DFT results

| compound | space group | system | functional | remark | net magnetic moment [μB/atom] | measured |
|---|---|---|---|---|---|---|
| NaFeSn2O6 | C2/c | +0.8% biaxial strain in the (001) plane | optB88-vdW | not the ground state | 0.50 | - |
| Cs2MnSnTe4 | Fddd | +2.4% uniaxial strain along [010] | PBE | - | 0.62 | - |
| V9FeO15F5 | Amm2 | - | r²SCAN | - | 0.60 | - |
| FeB | Pnma | spins alternating (010) planes | PBEsol | - | 0.00 | FeB (Pnma): saturation moment per atom 0.56 μB (extrapolated to 0 K) |
| V9Ge2Si | P-4m2 | - | PBE | - | 0.00 | - |
| La2NiO4 | Fmmm | +2.4% biaxial strain in the (110) plane, other dimensions held | PBEsol | - | 0.00 | - |
| CsCl-type CuTi | - | - | HSE06 | doubtful | 0.62 | - |
| MnFeCoNi5 | Pmm2 | +1.2% biaxial strain in the (001) plane | PBEsol | - | 1.29 | - |
| Co6AgNi | P-6m2 | - | vdW-DF-C09 | - | 1.33 | - |
| TaVP | Pnma | - | PBE | - | 0.00 | - |
| Ni | - | - | PBE | - | 0.62 | saturation moment per atom 0.6 μB (bulk value) |
| Pb3MnNb2O9 | Cm | - | PBE+U | - | 0.33 | - |
| TaReS2Se2 | P3m1 | - | LDA | - | 0.00 | - |
| Cd3MgCu2O6 | P31m | - | WC | - | 0.17 | - |
| fcc Fe | - | - | PBE | not the ground state | 1.06 | Fe (fcc, Fm-3m): saturation moment per atom 2.5 μB (film, metastable fcc, epitaxial, high-spin, lattice constant 3.65 A) |
| GdTaO4 | P2/c | - | HSE03 | - | 1.17 | GdTaO4 (C2/c): saturation moment per atom 1.147 μB (powder, saturating magnetisation at 2 K and 9 T) |
| CaVCl5 | C2/c | - | PBE | - | 0.29 | - |
| CdMnTe2 | I-42d | - | HSE06 | not the ground state | 1.25 | - |
| TiNbW2Co8 | P3m1 | - | PBEsol | - | 0.15 | - |
| Li2Mn3AlO8 | P2/c | - | PBE+U | - | 0.71 | - |
| Co3Ni3Cu2 | Pmm2 | +2% biaxial strain in the (100) plane | PBEsol | - | 0.82 | - |
| FeSi | P6_3/mmc | started as NiAs type | LDA | doubtful | 0.04 | FeSi (phase not stated): saturation moment per atom 0.1 μB (5 K, disordered alloy, per Fe atom, magnetisation measurements) |
| La5MnOs3O16 | P-1 | - | r²SCAN | - | 0.08 | - |
| CrNbO4 | Cmmm | on the lattice of VNbO4 | PBE | - | 0.50 | - |